Simulation summary

Compound, Symmetry, System, measured, Functional, Remark, Result
Nb8Au, I4/mmm, -, -, DFT (r2SCAN), -, mean atomic volume 17.9 Å³ per atom
YPt2P2, P4/nmm, -, -, DFT (LDA), -, mean density of states in a window of roughly ±0.2 eV centred on E_F 0.239 states/eV per atom
LiNbIrTl, F-43m, on the lattice of LiNbIrAl, -, DFT (r2SCAN), -, directional harmonic mean hole mass ⟨1/m_h*⟩⁻¹ 0.258 m₀; Voigt–Reuss–Hill shear modulus 82.53 GPa; E_VRH 224.6 GPa; elastic stiffness c11 331.2 GPa; elastic stiffness c12 238.6 GPa
MgMn₃SeSTe₂, "Cm, monoclinic", -, -, MACE-MPA-0 (machine-learned potential), -, heat of formation -0.52 eV atom⁻¹
PdNi₃B₂, "Fmm2, orthorhombic", -, -, BEEF-vdW, -, mean atomic volume 9.7 Å³ per atom
SnBr₂I₂, "C2/c, monoclinic", -, -, DFT (LDA), -, CBM effective mass 0.88 m₀
V2CrB6, P6/mmm, -, -, DFT (PBEsol), -, heat of formation -0.66 eV atom⁻¹
Hg₅SnSe₄Te₂, "Pmm2, orthorhombic", -, -, DFT (PBEsol), -, mean atomic volume 25.3 Å³ per atom
LaY₂Co₂B₂O₃, "I4/mmm, tetragonal", (001) in-plane biaxial strain of +0.5%, -, DFT (r2SCAN), -, lattice constant a 3.542 Å; lattice parameter c 20.20 Å; density 6.608 g/cc; average distance from each atom to its closest neighbor 2.065 Å; minimum first-shell coordination distance d_min of Y 2.543 Å; longest Y–neighbour distance in the first coordination sphere 2.843 Å
Ar, "R3̄m, rhombohedral", -, -, WC, doubtful: it includes the strain energy of another functional's geometry, energy relative to fcc 2.61 meV atom⁻¹
C₆H₁₀O₃, "P3₂, trigonal", P = 6 GPa, -, DD-r²SCANH, -, theoretical min. direct gap 8.223 eV
Sc₆RuSe₂, "P6̄2m, hexagonal", -, -, DFT (r2SCAN), -, mean atomic volume 20.1 Å³ per atom
RbUO₃Cl, "P2₁/m, monoclinic", -, "volume = 20.88 Å³/atom (296 K, diffraction)", DFT (PBEsol), -, mean atomic volume 20.8 Å³ per atom
Hf₆ZrTiP₂, "P4/mmm, tetragonal", -, -, PBEsol+DMFT, -, maximum long-time d-shell magnetic moment in the paramagnetic phase 0.477 Bohr magnetons; maximum instantaneous local moment of a d shell 1.688 Bohr magnetons; mass enhancement m*/m 1.127
SrLa₃Te₄, "Cmmm, orthorhombic", -, -, PET-MAD-S 1.6 (machine-learned potential), -, mean atomic volume 34.4 Å³ per atom
LiNbRuSi, F-43m, -, -, DFT (PBEsol), doubtful: the gap is so narrow that the bands may be inverted, directional harmonic mean hole mass ⟨1/m_h*⟩⁻¹ 0.598 m₀
C18H12P4, P-1, at 3 GPa, -, rVV10, doubtful: the cell isn't fully relaxed, mean atomic volume 10.5 Å³ per atom
MgCuNiIn, "F4̄3m, cubic", -, -, PET-OMat-S (machine-learned potential), -, heat of formation -0.15 eV atom⁻¹
CdHgSeTe, "Pmm2, orthorhombic", -, -, DFT (PBEsol), -, heat of formation -0.30 eV atom⁻¹
Hg₂SO₄, "P2/c, monoclinic", -0.8% uniaxial strain parallel to [010], "Hg2SO4 (P2/c): a = 6.28, b = 4.427, c = 8.367 Å (X-ray diffraction, on the paper's own axes)", r²SCAN+D3(BJ), -, lattice constant a 6.341 Å; b-axis lattice constant 4.359 Å; lattice parameter c 8.397 Å; density 7.121 g/cc; average distance from each atom to its closest neighbor 1.688 Å; minimum first-shell coordination distance d_min of S 1.457 Å
Ti₂Ir₃CuSi₄, "P4̄m2, tetragonal", constrained to the Zr₂Ir₃CuSi₄ lattice, -, PET-OMat-S (machine-learned potential), -, Voigt–Reuss–Hill shear modulus 21.30 GPa; E_VRH 61.00 GPa; elastic stiffness c11 162.8 GPa; elastic stiffness c12 124.8 GPa; elastic stiffness c13 153.1 GPa; elastic stiffness c33 214.7 GPa
CrMn2Fe, Fm-3m, -, -, DFT (r2SCAN), doubtful, mean atomic volume 12.6 Å³ per atom
Mg₄MnPd₅, "P4/mmm, tetragonal", -, -, DFT (PBEsol), not the ground state; without LO-TO splitting, top zone-centre optical mode 303 cm-1
Ru2Co11NiZn2, I4/mmm, +2% biaxial strain in the (001) plane, -, DFT (PBEsol), -, mean atomic volume 11.1 Å³ per atom